| compound | space group | case | method | remark | cell volume per atom [Å^3/atom] | experiment |
|---|---|---|---|---|---|---|
| face-centered cubic Tc | - | - | PET-OMat-S (machine-learned potential) | - | 14.5 | Tc (P63/mmc): volume 14.30 Å³/atom (diffraction) |
| monoclinic Sn4S2SeTe | Pm | - | PET-OMAD-S (machine-learned potential) | - | 26.2 | - |
| rock-salt CsBr | Fm-3m | - | PET-OMAD-S (machine-learned potential) | - | 46.4 | - |
| TiWO4 | P-421m | 2 + 2 superlattice | SevenNet-0 (machine-learned potential) | doubtful: it relaxed to a cell whose proportions differ from the given one's by over 8% | 11.6 | - |
| trigonal Hf2Mo2CN3 | P3m1 | - | PBEsol | - | 10.9 | - |
| tetragonal Li4Ag2BiSb | P-4m2 | 2/2 SL | PET-OMAD-S (machine-learned potential) | - | 18.3 | - |
| FeB-type TiSi | Pnma | - | r2SCAN | - | 14.8 | - |
| tetragonal MoGeSi | I4mm | - | MACE-MPA-0 (machine-learned potential) | - | 14.5 | - |